First-principles data

Cs2TeN2 (#166)
functional: LDA
volume: 31.5 Å3/atom

Ca3PbF8 (#221)
functional: r²SCAN
volume: 14.4 Å3/atom

ordered RbMg0.5Cd0.5F3 (#225), under biaxial strain of +2.25% in the (001) plane
functional: PBEsol
volume: 15.6 Å3/atom

MgSiO3 (#12), under biaxial strain of +2.4% in the (001) plane
functional: r²SCAN
volume: 10.3 Å3/atom
experimental value: unstrained MgSiO3 (Pbca): volume 10.43 Å³/atom (diffraction)

La2PdSi3 (#5)
functional: PBEsol
volume: 21.1 Å3/atom

Ca3S2Te (P-3m1)
functional: PBEsol
volume: 25.0 Å3/atom

Hf4SnC2Se (P-6m2)
functional: MS1
volume: 16.4 Å3/atom

Hf2CuNi3Al2 (P-4m2)
functional: optB86b-vdW
volume: 14.1 Å3/atom